First-principles data

When the (1 1 0) facet of intermetallic HfPtCuIn (F-43m, cubic) (9.1 Å film) is calculated with HSEsol+SOC, the work function is 4.39 eV.
We ran HSE06 hybrid DFT on the (100) surface of InSeO3F (P-1) (8.2 Å film) and found that its electron affinity is 3.94 eV.
When the (11-20) facet of GdCuO2 (gadolinium copper oxide) (R-3m, rhombohedral) (7.2 Å film) is calculated with HSE06 hybrid DFT, the net moment is 1.75 μB/atom.
We ran rMS-RPBEl on BaPd2Ge (R-3m) (remark: doubtful: it includes the strain energy of another functional's geometry) and found that its energy of formation is -0.67 eV/atom.
We ran optB88-vdW on Sc2Ta3C4 (scandium tantalum carbide) (C2/m, monoclinic) and found that its density of states within about 0.2 eV of the Fermi level is 0.319 states/eV per atom.
We ran HSE06 hybrid DFT on the (0 1 0) facet of In4GaP4Sb (Imm2, orthorhombic) (8.4 Å film) and found that its theoretical smallest direct gap is 1.183 eV.
We ran r2SCAN meta-GGA on the (1 0 0) facet of In3Al2P3As2 (Imm2, orthorhombic) (8.2 Å film) and found that its electron affinity is 3.94 eV.
When the (1 0 0) facet of intermetallic TiTaNb (I4mm, tetragonal) (6.5 Å film) is calculated with r2SCAN meta-GGA (remark: doubtful: the cells may differ in a second way, such as a distortion that only some of them made, so their differences needn't come from the stated change), the surface energy is 2.20 J/m2.
We ran r2SCAN+D3(BJ) on the (001) surface of CaIn2Ir4Ge4 (I-42m) (13.1 Å film) and found that its density of states within about 0.2 eV of the Fermi level is 0.405 states/eV per atom.
We ran PET-MAD-S 1.6 (machine-learned potential) on intermetallic Ti4IrAu (P4/mmm, tetragonal) and found that its volume is 16.3 Å³/atom.
When the (1 0 0) facet of Nb2CuSi2 (niobium copper silicide) (Immm, orthorhombic) (3.7 Å film) is calculated with HSE06 hybrid DFT, the work function is 4.12 eV.
When the (10-10) facet of Ca2Cu4SiGe (P-3m1, trigonal) (7.1 Å film) is calculated with optB88-vdW, the work function is 3.60 eV.
When the (001) surface of Ag8In (I4/mmm) (6.2 Å film) is calculated with HSEsol, the work function is 4.23 eV.
We ran r2SCAN meta-GGA on the (100) surface of Ag2GeSTe2 (Cmc21) (19.5 Å film) and found that its surface energy is 0.11 J/m2.
When RuSn8 (P-62m) is calculated with r2SCAN+SOC, the volume is 25.6 Å³/atom.
When neutral antisite S on the Te sublattice (site 2 of 3) in Nb2W2S5Te3 (P3m1, trigonal) (36-atom cell, from the pure elements) is calculated with PET-OMat-S (machine-learned potential) (remark: doubtful: it includes the strain energy of another functional's geometry), the defect formation energy is -1.18 eV.
When wolframite-type MgMoO4 is calculated with r2SCAN+D3(BJ)-ATM, the volume is 10.8 Å³/atom. In the lab, MgMoO4 (C2/m) shows a volume of 13.23 Å³/atom (293 K, diffraction).
When BaRhIrSn2 (P4/nmm) is calculated with r2SCAN meta-GGA, the density of states within about 0.4 eV of the Fermi level is 0.637 states/eV per atom.
When Cd2SnPbP4 (cadmium tin lead phosphide) (I-4, tetragonal) is calculated with MS1, the volume is 26.5 Å³/atom.
We ran BEEF-vdW on the (1 1 0) facet of intermetallic Sc8FeCu2 (C2/m, monoclinic) (13.4 Å film) and found that its work function is 3.29 eV.
When the (1 0 0) facet of intermetallic Mg4RhCu (I422, tetragonal) (12.6 Å film) is calculated with WC (remark: doubtful: it includes the strain energy of another functional's geometry), the surface energy is 1.52 J/m2.
When YGeS (I4/mmm, tetragonal) is calculated with DFT (PBEsol), the energy of formation is -1.44 eV/atom.
When KCO2H (Cmcm, orthorhombic) is calculated with MACE-MPA-0+D3(BJ) (machine-learned potential), the volume is 14.4 Å³/atom.
We ran DFT (PBEsol) on Ge substituting for Al (next to 2 Co and 6 Fe) in FeCoAl2 (Pmma) (1 in 16) and found that its substitution energy is 0.13 eV.